First-principles data

Crystal	Space group	Case	Method	Result	observed
orthorhombic ordered In<sub>0.2</sub>Al<sub>0.8</sub>P<sub>0.8</sub>Sb<sub>0.2</sub>	Imm2, no. 44	-	SevenNet-l3i5 (machine-learned potential)	shear modulus (Hill average) 32.56 GPa; Young's modulus (Hill average) 83.89 GPa; Poisson's ratio (Hill average) 0.288; Vickers hardness (empirical estimate) 4.916 GPa; longitudinal speed of sound in a polycrystal 5.757 km/s; transverse speed of sound in a polycrystal 3.139 km/s	-
rhombohedral ordered W<sub>0.5</sub>Mo<sub>0.5</sub>O<sub>3</sub>	R3m, no. 160	under biaxial strain of -0.5% in the (0001) plane	hybrid DFT (HSE06)	theoretical band gap 3.33 eV	-
trigonal Sr<sub>2</sub>MgH<sub>6</sub>	P-3m1, no. 164	+2% axial strain in the [11-20] direction	HSE06+BSE	refractive index at 589 nm with excitons 2.361	-
monoclinic CaSF	C2/m, no. 12	-	DFT (r2SCAN)	lowest optical phonon at the zone centre (negative if imaginary) 101.8 cm⁻¹; mean electronic relative permittivity 3.335; long-wavelength refractive index (mean over directions) 1.826	-
cubic Hf<sub>6</sub>WSi	Pm-3, no. 200	-	hybrid DFT (HSE06)	density of states within about 0.2 eV of the Fermi level 1.110 states/eV per atom	-
tetragonal Ta<sub>3</sub>B<sub>2</sub>	P4/mbm, no. 127	-	DFT (PBEsol)	energy of formation -0.72 eV per atom	-
tetragonal LaFeSnN	P4/nmm, no. 129	AFM, alternating (001) planes	DFT (PBEsol)	net moment 0.00 μB per atom	-
trigonal CdSnCl<sub>6</sub>	P312, no. 149	-	DFT (r2SCAN)	mean electron mass 0.33 electron masses	-
Rb2LaInO4	P2/m	-	vdW-DF-cx	hole mass (harmonic mean over directions) 1.440 m_e	-
GaS	R-3m	+1.2% uniaxial strain along [11-20]	r²SCAN+D3(BJ)	theoretical smallest direct gap 1.977 eV	GaS (3-layer polytype, R-3m): band gap = 2.55 eV (film, room-temperature photoluminescence)
orthorhombic Cd<sub>2</sub>La<sub>3</sub>YO<sub>8</sub>	Amm2, no. 38	-	DFT (r2SCAN)	energy of formation -2.71 eV per atom	-
monoclinic CrPS<sub>2</sub>	C2/m, no. 12	-	DFT (r2SCAN)	net moment 0.00 μB per atom	-